Simulation summary

With r²SCAN+D3(BJ), we obtain for ScB5N6 [P-62m, hexagonal] a volume of 9.5 Å3/atom.

Calculations on double perovskite Ba2YNbO6 with LDA yield a volume of 14.5 Å3/atom. Measurements on it find a volume of 14.99 Å³/atom (diffraction).

With MACE-MPA-0 (machine-learned potential), we obtain for Nb3TiO8 [P2/m, monoclinic] (uniaxial strain ∥ [001]: -1.5%) a volume of 11.8 Å3/atom.

Calculations on Ge2SiN4 [P2_1/m, monoclinic] ((001) plane strained biaxially by +1.6%) with HSE06@PBE yield a calculated lowest direct bandgap of 4.516 eV.

Calculations on L12 HfAl3 [Pm-3m, cubic] with r2SCAN yield a bulk modulus of 115 GPa.

With GFN1-xTB (tight binding), we obtain for CuAu-ordered Ga2PAs [P-4m2, tetragonal] an elastic constant C44 of 42.31 GPa, a Hill-averaged Poisson ratio of 0.272, an empirical Vickers hardness estimate of 5.115 GPa, a polycrystalline P-wave velocity of 4.960 km s⁻¹, a transverse elastic wave velocity in the polycrystal of 2.776 km s⁻¹ and a θ_D from the mean sound velocity of 322.7 K.

Calculations on InGaAl3P5 [Imm2, orthorhombic] (in the unit cell of InGaAl3As5) with PBEsol yield a mean nearest-neighbour (NN) spacing of 2.478 angstrom and an average distance from the P site to its 4 nearest neighbors of 2.494 angstrom.

Calculations on BaFe2PAs [I4mm, tetragonal] ((110) plane strained biaxially by -3%) with PBEsol yield a unit-cell edge length a of 3.808 angstrom, a c-axis lattice parameter of 11.90 angstrom, a ρ of 6.840 g/cm3, a mean nearest-neighbour (NN) spacing of 2.395 angstrom, a d_min(Ba–first shell) of 3.205 angstrom and a largest Ba–ligand distance in the first coordination shell of 4.114 angstrom.

With GFN1-xTB (tight binding), we obtain for Mo4S7Se [Pm, monoclinic] ((001) plane strained biaxially by -4.5%) (remark: doubtful: it relaxed to a cell whose proportions differ from the given one's by over 8%) an energy difference ΔE with respect to the unstrained lattice of 45.79 meV atom⁻¹ and an avg. in-plane stress (+ = tension) of -9.665 GPa.

Calculations on La2TiCoS6 [Fm-3m, cubic] with SevenNet-l3i5 (machine-learned potential) yield a volume of 19.8 Å3/atom.

With HSE06, we obtain for Sr2ZrTiO6 [P4/mmm] a calculated band gap E_g of 3.82 eV.

Calculations on Al2O3 [R-3] (-1% uniaxial strain along [0001]) with PBEsol yield a calculated lowest direct bandgap of 5.842 eV. Experiment gives unstrained Al2O3 (α, R-3c) a band gap of 8.7 eV (single crystal).

Calculations on Pt2MnGa [Fm-3m, cubic] with r2SCAN yield a N(E) within ~0.2 eV of E_F of 0.434 states/eV per atom, a Fermi-surface average of v_F of 7.672 10⁵ m/s, a spin polarization near the Fermi level of -15.65 % and a maximum spin magnetic moment on a single atom of 3.893 Bohr magnetons.

With SevenNet-0 (machine-learned potential), we obtain for TiCrAlC [P3m1, trigonal] (uniaxial strain ∥ [0001]: +1.5%) an energy difference ΔE with respect to the unstrained lattice of 1.531 meV atom⁻¹ and a uniaxial stress (+ tensile, − compressive) of 2.624 GPa.

Calculations on HfZrO4 [P2_1/c, monoclinic] with PBEsol yield a volume of 12.6 Å3/atom.

Calculations on delta-TiN with AM05 yield a bulk modulus of 298 GPa. In the lab, TiN (Fm-3m) shows a bulk modulus of 292 GPa.

Calculations on TiWO5 [Amm2, orthorhombic] (uniaxial strain ∥ [010]: +0.8%) with MACE-MPA-0 (machine-learned potential) yield an energy difference ΔE with respect to the unstrained lattice of 0.703 meV atom⁻¹ and a uniaxial stress (+ tensile, − compressive) of 2.056 GPa.

Calculations on PtNiCu3 [P3m1] with PBE (remark: doubtful: it includes the strain energy of another functional's geometry) yield a ΔE_f of 0.16 eV per atom.

Calculations on TbH2 [Fm-3m] with LAK (remark: not the ground state) yield a net magnetic moment μ of 2.04 Bohr magnetons per atom.

With PBE, we obtain for Hf3TaSe7Te [P3m1, trigonal] (uniaxial strain ∥ [0001]: +1.5%) a N(E) within ~0.4 eV of E_F of 0.277 states/eV per atom.

Calculations on a 2D slab of Pt3Se4Te2 (+1% equibiaxial in-plane strain) with PBE (remark: doubtful) yield an electron work function of 4.75 eV.

With LDA, we obtain for WAg [Pm-3m] (at 2 GPa) a N(E) within ~0.2 eV of E_F of 1.197 states/eV per atom and a Fermi-surface average of v_F of 4.028 10⁵ m/s.

With PBEsol, we obtain for NiAu [C2/m, monoclinic] ((100)-plane biaxial strain: -3%, cell clamped out of plane) a mean nearest-neighbour (NN) spacing of 2.486 angstrom, a d_min(Ni–first shell) of 2.422 angstrom and a largest Ni–ligand distance in the first coordination shell of 2.683 angstrom.

With GFN1-xTB (tight binding), we obtain for Ga5P2As3 [I-4m2, tetragonal] (uniaxial strain ∥ [100]: -1%) an energy difference ΔE with respect to the unstrained lattice of 0.653 meV atom⁻¹ and a uniaxial stress (+ tensile, − compressive) of -0.915 GPa.

With PBE+D3(BJ), we obtain for Pb4C3Ge [P-4m2] a lowest optical-branch frequency at the BZ center (negative for an imaginary mode) of 28.70 cm⁻¹.

With LDA, we obtain for Pt [Fm-3m, cubic] a N(E) within ~0.2 eV of E_F of 1.719 states/eV per atom, a Fermi-surface average of v_F of 4.478 10⁵ m/s, a Voigt–Reuss–Hill shear modulus of 71.20 GPa, a Young's modulus (Voigt–Reuss–Hill average) of 198.1 GPa, an elastic constant C11 of 374.4 GPa and an elastic constant C12 of 266.4 GPa. Measurements on Pt (Fm-3m) find a shear modulus of 64 GPa (approximate, sample dependent), a Young's modulus of 170 GPa (polycrystal, wire), a C11 of 346.7 GPa (single crystal, 300 K) and a C12 of 251 GPa (cubic, single crystal, 298 K).

Calculations on Mg2AsCl [P3m1, trigonal] ((0001) plane strained biaxially by +1.2%) with GW (G0W0@LDA) yield a calculated lowest direct bandgap of 2.046 eV.

Calculations on LiLa2FeO6 [R-3, rhombohedral] ((0001) plane strained biaxially by -1.2%) with r2SCAN (remark: doubtful) yield a direction-averaged hole mass m_h (harmonic mean) of 1.390 mₑ.

Calculations on Li3Ag [Fm-3m, cubic] with PBE+D3(BJ) yield a volume of 15.4 Å3/atom.

With PBEsol, we obtain for K2PdBr4 [P4/mmm, tetragonal] a lowest optical-branch frequency at the BZ center (negative for an imaginary mode) of 47.66 cm⁻¹.

Calculations on Al4PN3 [P-43m] with PBEsol yield a Voigt–Reuss–Hill shear modulus of 82.86 GPa, a Young's modulus (Voigt–Reuss–Hill average) of 211.1 GPa, an elastic constant C11 of 224.6 GPa, an elastic constant C12 of 120.7 GPa, an elastic constant C44 of 113.3 GPa and a Hill-averaged Poisson ratio of 0.274.

With PBEsol, we obtain for Ni3Cu4 [I4/mmm, tetragonal] (under an applied pressure of 12 GPa) a net magnetic moment μ of 0.10 Bohr magnetons per atom.